Relaxed structures from a DFT study of Zn on Cd's site in CdTe (F-43m)

They can include metastable forms and reference structures, such as a clean host or a free molecule. Learned potentials proposed many of the starting structures, and made any amorphous part.

A periodic cell (Cd26Te27Zn), relaxed in r2SCAN+rVV10:
54
Lattice="9.7754 0 -9.7754 0 9.7754 -9.7754 9.7754 9.7754 0" pbc="T T T"
Te 11.312 11.317 -18.009
Te 17.998 17.997 -17.997
Te 14.664 14.656 -17.934
Cd 9.767 6.552 -16.305
Cd 13.006 9.799 -16.316
Cd 16.289 13.042 -16.287
Cd 13.04 16.292 -16.289
Te 11.405 8.148 -14.661
Te 8.144 11.397 -14.664
Te 14.667 11.386 -14.661
Te 11.396 14.649 -14.671
Te 17.932 14.654 -14.661
Te 14.662 17.923 -14.663
Cd 9.77 3.235 -13.007
Cd 13.037 6.522 -13.032
Cd 3.244 9.782 -13.007
Cd 9.777 9.784 -13.029
Cd 16.32 9.786 -13.008
Cd 6.52 13.04 -13.028
Cd 13.04 13.04 -13.038
Cd 9.803 16.315 -13.01
Cd 16.288 16.29 -13.037
Te 11.398 4.883 -11.404
Te 8.139 8.14 -11.41
Te 14.662 8.145 -11.402
Te 4.885 11.405 -11.393
Te 11.405 11.406 -11.405
Te 8.151 14.664 -11.404
Te 14.657 14.659 -11.395
Te 18.007 11.314 -11.32
Te 11.335 17.998 -11.326
Cd 13 3.246 -9.762
Cd 9.775 6.529 -9.776
Cd 16.316 6.55 -9.767
Cd 3.242 6.554 -9.773
Cd 6.521 9.783 -9.773
Cd 13.03 9.783 -9.773
Cd 9.776 13.045 -9.771
Cd 16.316 13.014 -9.791
Zn 9.776 19.543 -9.776
Te 8.142 4.884 -8.156
Te 14.664 11.399 -8.152
Te 11.407 8.137 -8.143
Te 4.888 8.151 -8.14
Te 8.146 11.403 -8.143
Te 11.401 14.666 -8.145
Cd 9.77 3.242 -6.547
Cd 3.258 3.265 -6.518
Cd 6.521 6.524 -6.513
Cd 9.774 9.778 -6.516
Cd 16.313 9.774 -6.54
Te 4.888 4.881 -4.887
Te 8.154 8.137 -4.88
Te 11.403 11.396 -4.888

A periodic cell (Cd26Te27Zn, charge +2), relaxed in r2SCAN+rVV10:
54
Lattice="9.7754 0 -9.7754 0 9.7754 -9.7754 9.7754 9.7754 0" pbc="T T T"
Te 10.777 11.533 -18.557
Te 14.594 14.588 -17.921
Te 17.92 17.816 -17.927
Cd 16.298 19.519 -16.298
Te 11.31 8.154 -14.692
Te 8.128 11.395 -14.708
Te 14.671 11.471 -14.654
Te 11.406 14.587 -14.733
Te 14.661 17.889 -14.664
Te 17.919 14.597 -14.6
Cd 13.08 6.642 -13.075
Cd 6.517 6.523 -13.031
Cd 9.74 9.841 -13.023
Cd 12.983 13.061 -12.98
Cd 9.773 16.166 -13.039
Cd 13.024 19.519 -13.03
Te 11.432 5.094 -11.43
Te 8.112 8.187 -11.438
Te 4.846 11.395 -11.43
Te 11.398 11.389 -11.403
Te 8.122 14.576 -11.428
Te 14.725 14.595 -11.405
Te 11.394 17.814 -11.409
Te 14.688 8.155 -11.306
Te 18.54 11.548 -10.779
Cd 9.777 6.682 -9.773
Cd 6.527 9.844 -9.812
Cd 9.775 13.021 -9.777
Cd 6.517 16.168 -9.774
Cd 13.026 16.177 -9.78
Zn 9.773 18.964 -9.777
Cd 13.022 9.848 -9.739
Cd 6.545 3.354 -9.609
Te 4.854 8.155 -8.246
Te 8.148 11.39 -8.153
Te 8.122 5.092 -8.118
Te 11.438 8.19 -8.113
Te 14.7 11.399 -8.124
Te 11.42 14.582 -8.131
Cd 9.623 3.342 -6.555
Cd 6.571 13.061 -6.568
Cd 3.3 3.249 -6.473
Cd 13.033 6.522 -6.518
Cd 6.47 6.642 -6.478
Cd 9.812 9.847 -6.529
Cd 9.775 16.176 -6.52
Cd 3.532 9.478 -6.243
Te 4.887 4.939 -4.888
Te 8.241 8.152 -4.868
Te 11.422 11.402 -4.85
Cd 6.263 9.478 -3.514
Cd 6.475 3.239 -3.307
Cd 0.158 3.354 -3.226
Cd 3.226 3.345 -0.161

A periodic cell (Cd63Te64Zn), relaxed in r2SCAN+rVV10:
128
Lattice="-13.0339 0 13.0339 0 13.0339 13.0339 -13.0339 13.0339 0" pbc="T T T"
Cd -13.041 9.811 3.231
Cd -9.778 6.519 3.256
Cd -3.26 6.517 3.256
Cd -6.518 9.779 3.262
Te -4.889 4.886 4.885
Te -8.146 8.143 4.888
Te -11.405 11.411 4.886
Te -14.665 14.662 4.883
Cd -9.775 3.258 6.516
Cd -3.26 3.258 6.516
Cd -6.516 6.516 6.518
Cd -9.776 9.777 6.514
Cd -3.255 9.775 6.521
Cd -13.037 13.036 6.516
Te -8.146 4.885 8.146
Te -11.408 8.145 8.142
Te -4.886 8.143 8.148
Te -14.668 11.404 8.143
Te -8.143 11.406 8.142
Te -17.927 14.663 8.146
Te -11.406 14.665 8.144
Te -14.663 17.921 8.144
Cd -6.517 3.262 9.781
Cd -9.777 6.516 9.774
Cd -13.036 9.777 9.772
Cd -6.515 9.776 9.775
Cd -22.836 13.033 9.81
Cd -16.295 13.035 9.775
Cd -9.776 13.034 9.771
Cd -13.035 16.294 9.776
Cd -16.288 19.553 9.778
Te -11.409 4.887 11.403
Te -14.668 8.148 11.4
Te -8.144 8.142 11.405
Te -17.927 11.407 11.406
Te -11.405 11.403 11.402
Te -4.884 11.405 11.406
Te -21.182 14.667 11.411
Te -14.664 14.661 11.405
Te -8.147 14.662 11.401
Te -17.919 17.925 11.411
Te -11.405 17.922 11.405
Te -14.659 21.184 11.405
Cd -9.812 3.232 13.042
Cd -13.037 6.521 13.03
Cd -22.838 9.813 13.032
Cd -16.296 9.777 13.033
Cd -9.775 9.774 13.032
Cd -19.549 13.04 13.038
Cd -13.034 13.033 13.033
Cd -6.518 13.034 13.032
Zn -0.001 13.032 13.033
Cd -16.289 16.295 13.037
Cd -9.776 16.292 13.032
Cd -19.55 19.553 13.042
Cd -13.031 19.556 13.035
Cd -16.259 22.841 13.04
Te -24.534 14.575 14.572
Te -14.574 24.528 14.574
Te -14.666 4.888 14.657
Te -17.927 8.147 14.661
Te -11.404 8.144 14.662
Te -21.18 11.412 14.666
Te -14.663 11.402 14.664
Te -8.145 11.401 14.662
Te -17.918 14.666 14.669
Te -11.404 14.66 14.663
Te -4.886 14.664 14.657
Te -21.196 17.907 14.655
Te -14.658 17.925 14.665
Te -8.148 17.924 14.658
Te -17.904 21.195 14.655
Te -11.405 21.187 14.664
Cd -13.034 3.23 16.258
Cd -9.777 6.513 16.292
Cd -13.033 9.773 16.293
Cd -22.842 13.05 16.26
Cd -16.29 13.034 16.295
Cd -9.774 13.032 16.292
Cd -3.23 13.03 16.257
Cd -19.555 16.296 16.293
Cd -13.033 16.291 16.293
Cd -6.518 16.293 16.288
Cd -16.291 19.556 16.293
Cd -19.545 22.809 16.292
Te -14.661 8.141 17.923
Te -17.92 11.406 17.927
Te -11.402 11.399 17.922
Te -21.194 14.659 17.907
Te -14.661 14.663 17.924
Te -8.144 14.66 17.921
Te -24.449 17.906 17.904
Te -17.918 17.92 17.922
Te -11.407 17.921 17.922
Te -21.18 21.178 17.919
Te -14.655 21.197 17.908
Te -17.907 24.448 17.905
Cd -22.812 16.295 19.546
Cd -19.551 19.55 19.549
Cd -13.041 19.55 19.549
Cd -16.296 22.81 19.546
Cd -19.55 13.044 19.551
Cd -13.03 13.032 19.551
Cd -16.29 16.293 19.556
Cd -26.061 19.55 19.551
Cd -22.805 22.81 19.556
Cd -19.551 26.062 19.55
Te -14.657 11.404 21.184
Te -17.905 14.656 21.196
Te -11.403 14.661 21.183
Te -21.181 17.919 21.18
Te -14.654 17.907 21.196
Te -24.443 21.192 21.192
Te -17.923 21.179 21.18
Te -21.194 24.449 21.196
Cd -16.26 13.04 22.84
Cd -19.546 16.293 22.809
Cd -13.04 16.259 22.84
Cd -16.293 19.546 22.808
Cd -22.806 19.555 22.812
Cd -26.052 22.84 22.84
Cd -19.555 22.811 22.809
Te -17.908 17.908 24.445
Te -21.196 21.199 24.449
Te -14.573 14.571 24.528
Te -24.524 24.531 24.529
Cd -16.261 16.262 26.055
Cd -19.552 19.553 26.06

A periodic cell (Cd26Te27Zn), relaxed in HSE06:
54
Lattice="9.7754 0 -9.7754 0 9.7754 -9.7754 9.7754 9.7754 0" pbc="T T T"
Te 11.312 11.317 -18.009
Te 17.998 17.997 -17.997
Te 14.664 14.656 -17.934
Cd 9.767 6.552 -16.305
Cd 13.006 9.799 -16.316
Cd 16.289 13.042 -16.287
Cd 13.04 16.292 -16.289
Te 11.405 8.148 -14.661
Te 8.144 11.397 -14.664
Te 14.667 11.386 -14.661
Te 11.396 14.649 -14.671
Te 17.932 14.654 -14.661
Te 14.662 17.923 -14.663
Cd 9.77 3.235 -13.007
Cd 13.037 6.522 -13.032
Cd 3.244 9.782 -13.007
Cd 9.777 9.784 -13.029
Cd 16.32 9.786 -13.008
Cd 6.52 13.04 -13.028
Cd 13.04 13.04 -13.038
Cd 9.803 16.315 -13.01
Cd 16.288 16.29 -13.037
Te 11.398 4.883 -11.404
Te 8.139 8.14 -11.41
Te 14.662 8.145 -11.402
Te 4.885 11.405 -11.393
Te 11.405 11.406 -11.405
Te 8.151 14.664 -11.404
Te 14.657 14.659 -11.395
Te 18.007 11.314 -11.32
Te 11.335 17.998 -11.326
Cd 13 3.246 -9.762
Cd 9.775 6.529 -9.776
Cd 16.316 6.55 -9.767
Cd 3.242 6.554 -9.773
Cd 6.521 9.783 -9.773
Cd 13.03 9.783 -9.773
Cd 9.776 13.045 -9.771
Cd 16.316 13.014 -9.791
Zn 9.776 19.543 -9.776
Te 8.142 4.884 -8.156
Te 14.664 11.399 -8.152
Te 11.407 8.137 -8.143
Te 4.888 8.151 -8.14
Te 8.146 11.403 -8.143
Te 11.401 14.666 -8.145
Cd 9.77 3.242 -6.547
Cd 3.258 3.265 -6.518
Cd 6.521 6.524 -6.513
Cd 9.774 9.778 -6.516
Cd 16.313 9.774 -6.54
Te 4.888 4.881 -4.887
Te 8.154 8.137 -4.88
Te 11.403 11.396 -4.888

A periodic cell (Cd26Te27Zn, charge +2), relaxed in HSE06:
54
Lattice="9.7754 0 -9.7754 0 9.7754 -9.7754 9.7754 9.7754 0" pbc="T T T"
Te 10.757 11.562 -18.576
Te 14.594 14.586 -17.922
Te 17.914 17.801 -17.923
Cd 16.297 19.52 -16.298
Te 11.316 8.152 -14.685
Te 8.124 11.398 -14.704
Te 14.672 11.466 -14.654
Te 11.405 14.587 -14.733
Te 14.661 17.89 -14.665
Te 17.92 14.594 -14.599
Cd 13.074 6.634 -13.069
Cd 6.518 6.522 -13.03
Cd 9.741 9.841 -13.026
Cd 12.983 13.056 -12.981
Cd 9.769 16.164 -13.047
Cd 13.024 19.52 -13.031
Te 11.425 5.088 -11.423
Te 8.112 8.189 -11.439
Te 4.848 11.397 -11.432
Te 11.397 11.389 -11.401
Te 8.124 14.581 -11.427
Te 14.726 14.592 -11.404
Te 11.4 17.801 -11.415
Te 14.683 8.153 -11.312
Te 18.557 11.579 -10.764
Cd 9.776 6.684 -9.774
Cd 6.525 9.843 -9.812
Cd 9.774 13.02 -9.777
Cd 6.508 16.165 -9.778
Cd 13.036 16.173 -9.775
Zn 9.771 18.957 -9.78
Cd 13.026 9.846 -9.739
Cd 6.541 3.358 -9.603
Te 4.862 8.155 -8.239
Te 8.149 11.389 -8.154
Te 8.129 5.088 -8.124
Te 11.438 8.192 -8.113
Te 14.698 11.402 -8.122
Te 11.419 14.585 -8.131
Cd 6.57 13.057 -6.568
Cd 3.3 3.253 -6.473
Cd 9.613 3.346 -6.549
Cd 13.032 6.52 -6.519
Cd 6.476 6.635 -6.483
Cd 9.811 9.845 -6.526
Cd 9.779 16.173 -6.511
Cd 3.537 9.474 -6.238
Te 4.887 4.945 -4.889
Te 8.235 8.151 -4.873
Te 11.424 11.404 -4.851
Cd 6.26 9.474 -3.517
Cd 6.473 3.245 -3.306
Cd 0.166 3.357 -3.231
Cd 3.231 3.35 -0.169

A periodic cell (Cd26Te27Zn), relaxed in DD-RSH-CAM with forces of up to 0.10 eV/Å left:
54
Lattice="9.7754 0 -9.7754 0 9.7754 -9.7754 9.7754 9.7754 0" pbc="T T T"
Te 11.312 11.317 -18.009
Te 17.998 17.997 -17.997
Te 14.664 14.656 -17.934
Cd 9.767 6.552 -16.305
Cd 13.006 9.799 -16.316
Cd 16.289 13.042 -16.287
Cd 13.04 16.292 -16.289
Te 11.405 8.148 -14.661
Te 8.144 11.397 -14.664
Te 14.667 11.386 -14.661
Te 11.396 14.649 -14.671
Te 17.932 14.654 -14.661
Te 14.662 17.923 -14.663
Cd 9.77 3.235 -13.007
Cd 13.037 6.522 -13.032
Cd 3.244 9.782 -13.007
Cd 9.777 9.784 -13.029
Cd 16.32 9.786 -13.008
Cd 6.52 13.04 -13.028
Cd 13.04 13.04 -13.038
Cd 9.803 16.315 -13.01
Cd 16.288 16.29 -13.037
Te 11.398 4.883 -11.404
Te 8.139 8.14 -11.41
Te 14.662 8.145 -11.402
Te 4.885 11.405 -11.393
Te 11.405 11.406 -11.405
Te 8.151 14.664 -11.404
Te 14.657 14.659 -11.395
Te 18.007 11.314 -11.32
Te 11.335 17.998 -11.326
Cd 13 3.246 -9.762
Cd 9.775 6.529 -9.776
Cd 16.316 6.55 -9.767
Cd 3.242 6.554 -9.773
Cd 6.521 9.783 -9.773
Cd 13.03 9.783 -9.773
Cd 9.776 13.045 -9.771
Cd 16.316 13.014 -9.791
Zn 9.776 19.543 -9.776
Te 8.142 4.884 -8.156
Te 14.664 11.399 -8.152
Te 11.407 8.137 -8.143
Te 4.888 8.151 -8.14
Te 8.146 11.403 -8.143
Te 11.401 14.666 -8.145
Cd 9.77 3.242 -6.547
Cd 3.258 3.265 -6.518
Cd 6.521 6.524 -6.513
Cd 9.774 9.778 -6.516
Cd 16.313 9.774 -6.54
Te 4.888 4.881 -4.887
Te 8.154 8.137 -4.88
Te 11.403 11.396 -4.888

A periodic cell (Cd26Te27Zn, charge +2), relaxed in DD-RSH-CAM:
54
Lattice="9.7754 0 -9.7754 0 9.7754 -9.7754 9.7754 9.7754 0" pbc="T T T"
Te 10.756 11.561 -18.577
Te 14.59 14.582 -17.92
Te 17.903 17.791 -17.911
Cd 16.295 19.519 -16.296
Te 11.314 8.157 -14.689
Te 8.124 11.398 -14.705
Te 14.673 11.469 -14.654
Te 11.407 14.582 -14.737
Te 14.661 17.89 -14.664
Te 17.918 14.59 -14.595
Cd 13.074 6.641 -13.07
Cd 9.77 16.158 -13.052
Cd 6.518 6.522 -13.03
Cd 9.74 9.84 -13.026
Cd 12.983 13.055 -12.981
Cd 13.026 19.519 -13.033
Te 11.426 5.092 -11.424
Te 8.111 8.19 -11.439
Te 4.847 11.398 -11.432
Te 11.398 11.389 -11.401
Te 8.123 14.581 -11.427
Te 14.73 14.588 -11.407
Te 11.412 17.79 -11.427
Te 14.688 8.159 -11.309
Te 18.557 11.577 -10.764
Cd 9.776 6.685 -9.774
Cd 6.524 9.842 -9.812
Cd 9.774 13.019 -9.777
Cd 6.502 16.159 -9.777
Cd 13.041 16.168 -9.777
Zn 9.77 18.94 -9.781
Cd 13.026 9.845 -9.738
Cd 6.542 3.356 -9.604
Te 4.857 8.16 -8.242
Te 8.149 11.389 -8.154
Te 8.128 5.091 -8.123
Te 11.439 8.193 -8.112
Te 14.699 11.403 -8.122
Te 11.42 14.585 -8.131
Cd 9.614 3.344 -6.551
Cd 6.57 13.055 -6.567
Cd 3.301 3.253 -6.472
Cd 13.032 6.52 -6.52
Cd 6.475 6.641 -6.483
Cd 9.811 9.845 -6.525
Cd 9.778 16.167 -6.506
Cd 3.52 9.495 -6.255
Te 4.887 4.95 -4.889
Te 8.238 8.156 -4.868
Te 11.424 11.404 -4.851
Cd 6.278 9.495 -3.499
Cd 6.472 3.245 -3.307
Cd 0.165 3.355 -3.23
Cd 3.23 3.347 -0.168
